According to PBEsol, K$_4$HClBr$_2$ (P2/m, No. 10) (remark: doubtful) has a hole mass (harmonic mean over directions) of 4.781 m_e.
According to vdW-DF, C$_5$H$_5$BO$_4$ (P2$_1$/c, No. 14) (+2.4% isotropic strain within the (001) plane) has a hole mass (harmonic mean over directions) of 2.868 m_e.
According to r²SCAN, LiHTe (Pmc2$_1$, No. 26) has a hole mass (harmonic mean over directions) of 0.641 m_e.
According to r²SCAN, SrCu$_2$O$_2$ (I4$_1$/amd, No. 141) (+1.5% isotropic strain within the (100) plane) has a hole mass (harmonic mean over directions) of 0.808 m_e, an energy relative to the unstrained cell of 3.305 meV/atom and a mean in-plane stress, positive in tension of 2.485 GPa.
According to optB88-vdW, hexasodium disilicate (P2/c, No. 13) (remark: doubtful) has a hole mass (harmonic mean over directions) of 6.707 m_e.
At the r²SCAN level, La$_6$MoO$_{12}$ (R$\bar{3}$, No. 148) shows a hole mass (harmonic mean over directions) of 2.811 m_e.
At the LDA level, Ga$_2$Se$_2$Te (I4$_1$md, No. 109) (+0.75% isotropic strain within the (001) plane) shows a hole mass (harmonic mean over directions) of 0.357 m_e, an energy relative to the unstrained cell of 0.650 meV/atom and a mean in-plane stress, positive in tension of 0.489 GPa.
According to r²SCAN, AlGeTaO6 (P42nm, no. 102) ([001] axis strained uniaxially by +2%) has a hole mass (harmonic mean over directions) of 1.584 m_e, an energy relative to the unstrained cell of 5.068 meV/atom and a uniaxial stress, positive in tension of 8.280 GPa.
At the SCAN level, K2Li2HfTe4 (C2/m) (remark: doubtful) shows a hole mass (harmonic mean over directions) of 0.408 m_e.
At the HSE06+D3 level, C4H5ClN2O4 (P21/c) (at 1.5 GPa) (remark: doubtful) shows a hole mass (harmonic mean over directions) of 6.864 m_e.
At the r²SCAN level, CsPbCoH$_6$ (Cm, No. 8) (remark: doubtful) shows a hole mass (harmonic mean over directions) of 4.558 m_e.
According to r²SCAN, CsGaTe2 (Ama2) (+1.5% shear strain between [100] and [001]) has a hole mass (harmonic mean over directions) of 0.923 m_e, an energy relative to the unstrained cell of -0.003 meV/atom and a shear stress of -0.001 GPa.
According to LDA, In$_2$GaAlP$_4$ (R3m, No. 160) (+1.6% isotropic strain within the (0001) plane) has a hole mass (harmonic mean over directions) of 0.179 m_e.
At the r²SCAN level, CaGaAlSe3Te (P1) shows a hole mass (harmonic mean over directions) of 0.787 m_e.
According to r²SCAN, Mg$_2$PbGeO$_4$ (Cm, No. 8) (remark: doubtful) has a hole mass (harmonic mean over directions) of 2.748 m_e.
At the r2SCAN+D3(BJ) level, tungsten(IV) selenide (P$\bar{6}$m2, No. 187) (-3% isotropic strain within the (0001) plane) shows a hole mass (harmonic mean over directions) of 0.621 m_e, an energy relative to the unstrained cell of 29.95 meV/atom and a mean in-plane stress, positive in tension of -7.886 GPa. Experiment gives WSe2 (1H monolayer, P63/mmc) a hole mass of 0.4 m_e (monolayer, doped, scanning SET compressibility).
According to r²SCAN, Ba4YBiO8 (Cmmm) (remark: doubtful) has a hole mass (harmonic mean over directions) of 3.495 m_e.
At the r2SCAN+D3(BJ) level, C$_4$H$_{12}$F$_4$O$_2$Se$_2$Sn$_2$ (P$\bar{1}$, No. 2) (uniaxial strain ε = -2.4% along [100]) shows a hole mass (harmonic mean over directions) of 2.422 m_e.
According to rSCAN, YScO4 (Cm) has a hole mass (harmonic mean over directions) of 1.946 m_e.
At the MS2 level, Mo$_3$WTe$_8$ (Imm2, No. 44) ((010) biaxial strain, ε$_∥$ = +1.5%, ε$_⊥$ = 0) shows a hole mass (harmonic mean over directions) of 1.331 m_e.
According to r²SCAN, NaScSSe (R3m, No. 160) has a hole mass (harmonic mean over directions) of 0.471 m_e.
According to r²SCAN, germanium(IV) selenide (P4$_1$2$_1$2, No. 92) (+1.5% shear, axes [100] and [001]) has a hole mass (harmonic mean over directions) of 0.674 m_e, a median energy of the optical transitions of 4.759 eV, an energy relative to the unstrained cell of 0.450 meV/atom and a shear stress of 0.334 GPa.
At the r²SCAN level, trilead tetraoxide (Pbam, No. 55) (P = 9 GPa) shows a hole mass (harmonic mean over directions) of 0.303 m_e.
According to LDA (VWN), C$_6$H$_3$Cl$_3$ (C2/c, No. 15) (P = 4 GPa) has a hole mass (harmonic mean over directions) of 1.398 m_e.
At the PBEsol level, Zn$_3$InAlSe$_6$ (R3, No. 146) shows a hole mass (harmonic mean over directions) of 0.501 m_e, a shear modulus (Hill average) of 22.61 GPa, a Young's modulus (Hill average) of 57.76 GPa, an elastic constant C11 of 72.09 GPa and an elastic constant C12 of 30.70 GPa.
At the HLE17 level, Zr$_3$TiO$_8$ (I$\bar{4}$2m, No. 121) (+0.8% isotropic strain within the (001) plane) shows a hole mass (harmonic mean over directions) of 1.916 m_e.
At the SCAN level, Mg$_7$Se$_5$Te$_2$ (R3m, No. 160) shows a hole mass (harmonic mean over directions) of 0.548 m_e.
At the MS2 level, Mg$_3$Hg$_2$S$_3$Te$_2$ (I$\bar{4}$m2, No. 119) (remark: doubtful) shows a hole mass (harmonic mean over directions) of 0.345 m_e.
According to rev-vdW-DF2, GeH4 (C2/c) (at 2 GPa) has a hole mass (harmonic mean over directions) of 0.851 m_e.
According to rVV10, C$_{10}$H$_5$ClO$_3$ (P$\bar{1}$, No. 2) (P = 4 GPa) (remark: doubtful) has a hole mass (harmonic mean over directions) of 6.536 m_e.
At the r²SCAN level, Sr$_4$ZnCdSi$_4$O$_2$S$_{12}$ (P$\bar{4}$, No. 81) (+3% axial strain along [100] at fixed cross-section) (remark: doubtful) shows a hole mass (harmonic mean over directions) of 1.949 m_e.
According to PBEsol, Ga4Al3As7 (P1) has a hole mass (harmonic mean over directions) of 0.144 m_e and an energy relative to the C2 order with 62% unlike pairs of -0.232 meV/atom.